1. CaMnO2 (P4/mmm), spins up-up-down-down: optPBE-vdW magnetic moment 0.00 μ_B/atom
2. Ta3NbW2C3 (P3m1), P3m1 order with 0% unlike pairs: HSE06 density of electronic states g(E) within roughly 0.4 eV on either side of the Fermi level 0.285 states/eV per atom
3. Cu2GeSTe2 (Imm2), +0.75% shear strain between [100] and [010]: PET-OMat-S (machine-learned potential) elastic strain energy 0.109 meV atom⁻¹, shear component of the stress tensor 0.133 GPa
4. RbMg₃CdP₃ (Pmm2): PBEsol calculated band-gap energy 1.13 eV
5. Ag2CuIn2 (C2/m): r2SCAN shortest Cu–neighbor distance in the first coordination shell 2.674 angstrom, maximum first-shell bond length around copper 2.720 angstrom
6. PbO2 (I41/amd), +3% biaxial strain in the (100) plane: HSEsol average volume per atom 15.9 Å^3/atom [observed: unstrained PbO2 (P42/mnm): volume 13.87 Å³/atom (diffraction)]
7. BaCuSeF (P4/nmm): PBEsol hole effective mass (harmonic mean over directions) 0.648 mₑ
8. Sr₂AgO₂Br (R3̄m): PBEsol median of the optical transition energies 7.096 eV